Simulation summary

DFT-PBE gives the (110) surface of fluorite-type CoSi2 in Fm-3m (3.8 Å film) a work function φ of 4.78 eV. In experiments on CoSi2 (Fm-3m), the work function is 4.62 eV (polycrystal).
DFT-PBE predicts that tetragonal NbP(1 1 0) surface in I41md (5.9 Å film) has a work function φ of 3.79 eV.
DFT-PBE gives tetragonal LuOs2Si2(1 0 0) surface in I4/mmm (4.1 Å film) a work function φ of 4.49 eV.
r²SCAN+SOC predicts that a two-dimensional crystal of tetragonal AgCdSb3 in I4mm (3 layers) (remark: doubtful) has a work function φ of 4.87 eV.
hybrid DFT (HSE06) predicts that t-Te(0001) surface (9.9 Å film) has a work function φ of 4.49 eV. In experiments on Te (P3121), the work function is 4.73 eV (approximate, photoelectric threshold).
DFT-PBE predicts that a (010)-oriented slab of CaSi2Zr (about 8 Å thick (on the ordered crystal's own axes), with Mg for the outermost Ca) has a work function φ of 4.09 eV.
DFT-PBEsol predicts that tetragonal CoTa2(1 0 1) surface in I4/mcm (7.6 Å film) has a work function φ of 4.38 eV.
DFT-PBE gives orthorhombic ordered W0.5Mo0.5N(1 0 0) surface in Imm2 (5.7 Å film) a work function φ of 4.51 eV.
DFT-PBEsol predicts that orthorhombic GeSiW(1 0 0) surface in Cmcm (4.6 Å film) has a work function φ of 4.59 eV.
DFT (r2SCAN) predicts that a two-dimensional crystal of graphite (C) in P63/mmc (1 layer) (remark: doubtful) has a work function φ of 4.30 eV. As measured, C (graphene, P63/mmc) has a work function of 4.34 eV (monolayer, film).
DFT-PBE predicts that the (100) surface of HFeSe2 in Pnma (17.9 Å film) (remark: doubtful) has a work function φ of 4.82 eV.
DFT-PBEsol gives monoclinic CoNiSi4(1 0 0) surface in C2/m (18.5 Å film) a work function φ of 4.95 eV.
DFT (LDA) predicts that NiAs-type CuSn(10-10) surface (10.6 Å film) has a work function φ of 4.61 eV.
DFT (LDA) predicts that hexagonal ordered Hf0.5Zr0.5N(11-20) surface in P-6m2 (6.2 Å film) has a work function φ of 4.02 eV.
PW91 gives a neutral arsenic vacancy (6-fold site) in a sheet of As2Se3 (30-atom cell) (remark: doubtful) a work function φ of 5.20 eV.
DFT-PBE predicts that body-centered cubic K(1 1 1) surface (7.6 Å film) has a work function φ of 2.24 eV. Experiment gives K (Im-3m) a work function of 2.23 eV.
LAK gives orthorhombic Ir2Se3(0 1 0) surface in Pbcn (6.3 Å film) a work function φ of 5.16 eV.
DFT-PBEsol gives the (010) surface of ZrTiSi4 in Pmmn (3.6 Å film) a work function φ of 4.04 eV.
DFT (LDA) gives MnP-type PdSi(0 0 1) surface in Pnma (12.2 Å film) a work function φ of 4.70 eV.
DFT-PBE gives monoclinic Co3O6Pd2Pt(1 0 0) surface in C2/m (4.9 Å film) a work function φ of 4.64 eV.
PBE+D3(BJ) gives a two-dimensional crystal of monoclinic CIY in C2/m (2 layers) a work function φ of 4.36 eV.
DFT-PBEsol gives the (100) surface of ThFe2CSi in Cmcm (3.9 Å film) a work function φ of 4.06 eV.
DFT-PBEsol predicts that D022-Ga3Ti(1 0 0) surface (5.6 Å film) has a work function φ of 4.38 eV.
DFT-PBE gives rhombohedral ordered ZrCoP0.5Sb0.5(11-20) surface in R3m (6.3 Å film) a work function φ of 3.87 eV.